ZrSn2S2Se4 (C2/m) by r²SCAN+rVV10 (remark: without LO-TO splitting) => top optical phonon 307 cm-1
Hf3Te2 (I4/mmm), +1.5% biaxial strain parallel to (001), zero out-of-plane strain by rVV10 => lowest optical phonon at the zone centre (negative if imaginary) 54.91 cm⁻¹
Cs5AuO2Te (P4/mmm) by HSE06 => lowest optical phonon at the zone centre (negative if imaginary) 32.91 cm⁻¹
Ni3InSn2 (P6/mmm), (0001) biaxial strain, ε = +3% by r2SCAN => density of states within about 0.2 eV of the Fermi level 0.355 states/eV per atom, energy relative to the unstrained cell 22.01 meV/atom, mean in-plane stress, positive in tension 6.360 GPa
CuAgGa2Br8 (C2), at 4.5 GPa by r2SCAN => static permittivity 5.6
lanthanum copper oxysulfide (LaCuOS) (P4/nmm) by PBEsol => energy of formation -2.14 eV/atom
BTeF (R3m) by rev-vdW-DF2 => mean electron mass 0.34 m_e
BaMgB2O5 (C2), (100) biaxial strain, ε = +1% by HSE12s => theoretical smallest direct gap 6.770 eV, energy relative to the unstrained cell 0.902 meV/atom, mean in-plane stress, positive in tension 1.098 GPa
Zr4SeS (P-6m2) by r2SCAN => resistivity from phonons at 300 K (in the basal plane) 71.95 μΩ cm, resistivity from phonons at 300 K (along c) 85.26 μΩ cm, electron-phonon coupling constant λ 0.301, electrons' mean free path at 300 K 4.844 nm
Na2MgZrTe4 (P2/m) by r2SCAN => theoretical smallest direct gap 0.418 eV
HfSn3O8 (Pm), cell parameters taken from HfTi3O8 by PBEsol => mean distance to the nearest neighbour 1.966 Å, mean distance from the Sn site to its 5 nearest neighbours 2.013 Å
TlSe-type InGaTe2 by LDA (remark: without LO-TO splitting) => top optical phonon 223 cm-1
HfNbC2 (R-3m), (11-20) biaxial strain, ε = +2% by MGGAC (remark: doubtful: the average over energy may be far from the value at the Fermi level itself, and can even change the other way) => density of states within about 0.2 eV of the Fermi level 0.312 states/eV per atom
Cu2SiCl6 (R3) by HSE06+D3(BJ) (remark: without LO-TO splitting) => top optical phonon 419 cm-1
Zr4TiCu (P4/mmm) by r2SCAN => density 6.496 g/cm³, mean distance to the nearest neighbour 2.944 Å, lattice constant a 3.168 Å, lattice constant c 12.13 Å, mean distance from the Cu site to its 12 nearest neighbours 2.951 Å
CaZnW2O8 (I-4) by HISS => highest zone-centre vibration of the computed cell 971.3 cm⁻¹
KNa2TlBr3Cl (Pm) by TASK => hole mass (harmonic mean over directions) 1.756 m_e
BaLaTe2 (P4/mmm) by MN15-L => density of states within about 0.2 eV of the Fermi level 0.427 states/eV per atom, mean Fermi velocity 6.434 10⁵ m/s
SrAuCuGe2 (I-4m2) by PET-OMAD-S (machine-learned potential) => shear modulus (Hill average) 19.03 GPa, Young's modulus (Hill average) 52.68 GPa, elastic constant C11 133.1 GPa, elastic constant C12 29.53 GPa, elastic constant C13 56.08 GPa, elastic constant C33 133.7 GPa
CdY2Ag (P4/mmm) by WC => theoretical band gap 0.00 eV
CsCdInBr2Cl4 (C2) by PBEsol => mean electron mass 0.61 m_e
SrGaB2S3O3 (P1) by HSE06 => volume 15.4 Å³/atom
rhombohedral lanthanum aluminate, (0001) biaxial strain, ε = -3% by HSE06 => theoretical band gap 4.90 eV; vs lab value: unstrained LaAlO3 (R-3c): band gap = 5.6 eV (single crystal, optical measurement)
AgInSiSe4 (I-4) by PET-OMat-S (machine-learned potential) (remark: without LO-TO splitting) => top optical phonon 391 cm-1